{"formula": "ZrTi3Ge3Si5", "sg": "P2", "case": "Ga substituting for Ge (next to 2 Ge, 7 Si, 3 Ti and 2 Zr), 1 in 9", "xc": "DFT (r2SCAN)", "length of lattice vector a [angstrom]": 4.942, "b lattice parameter [angstrom]": 8.514, "unit cell dimension c [angstrom]": 5.026, "mean distance between the dopant and its 14 nearest neighbours [angstrom]": 2.922, "ΔV/V (per-atom volumes) [%]": 0.129}
{"formula": "cubic NiCuAl₂", "sg": "Fm-3m, no. 225", "case": "Zn atom occupying a Cu lattice site (Zn_Cu), on 1 of 8 sublattice sites", "xc": "r2SCAN+SOC", "remark": "doubtful: it includes the strain energy of another functional's geometry", "ΔE_sub [eV]": 0.89}
{"formula": "LaMn2Al2C", "sg": "P4/mmm", "case": "neutral Mn vacancy, 24-atom cell", "xc": "PBEsol+DMFT", "long-time d-shell moment in the paramagnet (maximum over sites) [μB]": 2.144, "largest instantaneous d-shell moment m_inst [μB]": 2.729}
{"formula": "tetragonal Co₅Si", "sg": "P4/mmm, no. 123", "case": "(110) surface, 7.3 Å slab", "xc": "PBEsol+DMFT", "long-time d-shell moment in the paramagnet (maximum over sites) [μB]": 1.449, "largest instantaneous d-shell moment m_inst [μB]": 1.816, "quasiparticle mass enhancement": 3.299}
{"formula": "tetragonal Ta₂W₃TiC₆", "sg": "P4mm, no. 99", "case": "Sn atom occupying a Ta lattice site (Sn_Ta) (site 2 of 2), on 1 of 8 sublattice sites", "xc": "DFT-PBEsol", "density of states within about 0.4 eV of the Fermi energy [states/eV per atom]": 0.386}
{"formula": "Cd3Zn2Se4Te", "sg": "Imm2", "xc": "DFT (r2SCAN)", "length of lattice vector a [angstrom]": 4.243, "b lattice parameter [angstrom]": 21.56, "unit cell dimension c [angstrom]": 5.965}
{"formula": "orthorhombic Ti₃MoGa₂", "sg": "Cmmm, no. 65", "xc": "DFT (r2SCAN)", "V/N [Å³/atom]": 15.6}
{"formula": "rhombohedral Ta₅Ti₂C₇", "sg": "R-3m, no. 166", "case": "Sc atom occupying a Ti lattice site (Sc_Ti), dopant: Sc, 25%", "xc": "DFT-PBEsol", "density of states within about 0.4 eV of the Fermi energy [states/eV per atom]": 0.282}
{"formula": "monoclinic Sb₂AsS₂", "sg": "C2/m, no. 12", "case": "Au atom occupying a Sb lattice site (Au_Sb) (3-fold site), on 1 of 12 sublattice sites", "xc": "rVV10", "density of states within about 0.4 eV of the Fermi energy [states/eV per atom]": 0.164}
{"formula": "monoclinic Ag₂HgSnS₂Se₂", "sg": "C2, no. 5", "case": "Au atom occupying an Ag lattice site (Au_Ag), dopant: Au, 12.5%", "xc": "GW (G0W0 from HSE06)", "theoretical largest Eg near the Fermi energy [eV]": 0.917, "theoretical energy gap between occupied and unoccupied states [eV]": 0.917}
{"formula": "tetragonal NpOSe", "sg": "P4/nmm, no. 129", "case": "neutral vacancy on the Se sublattice (V_Se), 24-site supercell", "xc": "hybrid DFT (HSE06)", "cell spin magnetic moment [μB]": 26, "max. atomic spin moment ms [μB]": 3.154}
{"formula": "tetragonal Ta₃B₂", "sg": "P4/mbm, no. 127", "case": "Cl atom occupying a B lattice site (Cl_B), on 1 of 12 sublattice sites", "xc": "vdW-DF3-opt1", "remark": "doubtful: it includes the strain energy of another functional's geometry", "ΔE_sub [eV]": 3.51}
{"formula": "CoTi2Si2", "sg": "P4/mbm", "xc": "DFT (r2SCAN)", "ΔHf [eV/atom]": -0.74}
{"formula": "tetragonal WCoPt₂", "sg": "I4/mmm, no. 139", "case": "(100) surface, 3.8 Å slab", "xc": "DFT-PBEsol", "magnetic moment per atom [μB/atom]": 0.23}
{"formula": "orthorhombic ordered GaSe₀.₅S₀.₅", "sg": "Imm2, no. 44", "case": "two-dimensional structure, 1L nanosheet", "xc": "DFT (r2SCAN)", "remark": "doubtful", "electron band mass [m0]": 0.46}
{"formula": "tetragonal Li₆CoO₄", "sg": "P4₂/nmc, no. 137", "xc": "Hartree-Fock", "max. atomic spin moment ms [μB]": 2.778}
{"formula": "Cu2SiS2Se", "sg": "Imm2", "case": "(010) surface, 5.5 Å film", "xc": "DFT (r2SCAN)", "theoretical smallest direct gap [eV]": 0.910}
{"formula": "rhombohedral Ta₃MoVSe₁₀", "sg": "R3m, no. 160", "xc": "r2SCAN+rVV10", "length of lattice vector a [angstrom]": 3.406, "unit cell dimension c [angstrom]": 96.67}
{"formula": "VNiGa", "sg": "P-6m2", "case": "(11-20) surface, 4.1 Å film", "xc": "DFT-PBEsol", "vacuum work function [eV]": 4.76}
{"formula": "tetragonal gallium antimonide", "sg": "I-4m2, no. 119", "case": "(100) surface, 10.9 Å slab", "xc": "hybrid DFT (HSE06)", "remark": "doubtful: it includes the strain energy of another functional's geometry", "surface energy γ [J/m2]": 0.33}
{"formula": "trigonal Mo₃SnS₅Se₃", "sg": "P3m1, no. 156", "case": "neutral vacancy on the S sublattice (V_S) (site 4 of 5), 36-atom supercell, referenced to the pure elements", "xc": "rVV10", "remark": "doubtful: the cells may differ in a second way, such as a distortion that only some of them made, so their differences needn't come from the stated change", "formation enthalpy [eV]": -0.90}
{"formula": "tetragonal Pd₄Ni", "sg": "I4/mmm, no. 139", "xc": "SevenNet-0 (machine-learned potential)", "B0 [GPa]": 169}
{"formula": "cubic cesium hexafluorosilicate", "sg": "Fm-3m, no. 225", "case": "Ga atom occupying a Si lattice site (Ga_Si), on 1 of 4 sublattice sites", "xc": "MACE-MPA-0 (machine-learned potential)", "ΔE_sub [eV]": 4.31}
{"formula": "orthorhombic ordered In₀.₆Ga₀.₄As₀.₆Sb₀.₄", "sg": "Imm2, no. 44", "case": "(100) surface, 6.5 Å slab", "xc": "HISS", "theoretical smallest direct gap [eV]": 1.034}
{"formula": "orthorhombic BeSiN2", "sg": "Pna21", "case": "Mo substituting for Si, 1 in 8", "xc": "r2SCAN+D3(BJ)-ATM", "cell spin magnetic moment [μB]": 2}
{"formula": "Co3Ni", "sg": "P63/mmc", "case": "(10-10) surface, 8.5 Å film", "xc": "HISS", "remark": "doubtful: it includes the strain energy of another functional's geometry", "surface energy γ [J/m2]": 0.66}
{"formula": "hexagonal Y₁₀Sn₃As₃", "sg": "P-62m, no. 189", "case": "neutral antisite As on the Sn sublattice (As_Sn), 32-site supercell", "xc": "DFT-PBEsol", "density of states within about 0.4 eV of the Fermi energy [states/eV per atom]": 0.746}
{"formula": "tetragonal BaPtSi₃", "sg": "I4mm, no. 107", "xc": "DFT (r2SCAN)", "density of states within about 0.4 eV of the Fermi energy [states/eV per atom]": 0.311}
{"formula": "orthorhombic CoPTe", "sg": "Pca2₁, no. 29", "xc": "DFT-PBEsol", "V/N [Å³/atom]": 16.1}
{"formula": "Cu4CdHgSn2Te8", "sg": "Amm2", "xc": "vdW-DF-cx", "remark": "doubtful: it includes the strain energy of another functional's geometry", "mixing enthalpy with respect to I-42m Cu₂CdSnTe₄ and I-42m Cu₂HgSnTe₄ [meV atom⁻¹]": 0.030}
{"formula": "Cu3AsS4", "sg": "I-42m", "case": "Ge substituting for As, 1 in 4", "xc": "DFT (LDA)", "remark": "doubtful: it includes the strain energy of another functional's geometry", "ΔE_sub [eV]": -1.27}
{"formula": "Heusler NbCo₂Al", "sg": "Fm-3m, no. 225", "xc": "r2SCAN+rVV10", "density of states within about 0.4 eV of the Fermi energy [states/eV per atom]": 0.245, "spin polarisation of the electronic states near the Fermi level [%]": 89.87, "max. atomic spin moment ms [μB]": 1.186, "lab value": "ordered moment = 0.67 μB (for Co)"}